With PBE, we obtain for bridgmanite (MgSiO3) in Pnma (remark: doubtful: it includes the strain energy of another functional's geometry) a formation energy from the elements of -2.54 eV/atom. When it is measured, the formation enthalpy is -1450 kJ/mol (perovskite, 298 K).
Calculations on cubic GeTe with r2SCAN yield a theoretical band gap of 0.18 eV. As measured, GeTe (distorted rock salt, R3m) has a band gap of 0.6 eV.
With HSE06@PBE, we obtain for Hf2Si3C5 in P3m1 a theoretical minimum direct energy gap of 2.110 eV.
With PBEsol, we obtain for Tl3GeF7 in P4/mbm (+1.6% (001) biaxial strain, out-of-plane dimension fixed) an electron band mass of 0.50 m₀.